Computed values

At the WC level, Cd2 Se1 Te1 (I-42d) (at 0.5 gigapascals) shows a theoretical minimum direct band gap of 0.518 eV.
At the WC level, MgZnO2 (P-3m1) shows a theoretical minimum direct band gap of 1.926 eV. When MgZnO2 (alloy, P63mc) is measured, the band gap is 4.5 eV (film).
At the HSE06 level, La3 Lu1 O6 (P3m1) (uniaxial [0001] strain of +3.6%, laterally clamped) shows a theoretical minimum direct band gap of 5.487 eV.
According to PBEsol, Be1 Cl3 Rb1 (Cmc21) (uniaxially strained by +1.6% along [001]) has a theoretical minimum direct band gap of 5.353 eV.
According to HSE06, calcium acetylide (CaC2) (C2/c) (in the unit cell of SrC2) has a theoretical minimum direct band gap of 4.383 eV.
According to r2SCAN-L, GeSi3O8 (P-4) has a theoretical minimum direct band gap of 5.459 eV.
According to DD-PBE0, Hg1 Mg2 Se4 Zn1 (P3m1) has a theoretical minimum direct band gap of 1.643 eV.
At the r2SCAN level, As1 Cl5 Cs2 (I4mm) shows a theoretical minimum direct band gap of 3.669 eV.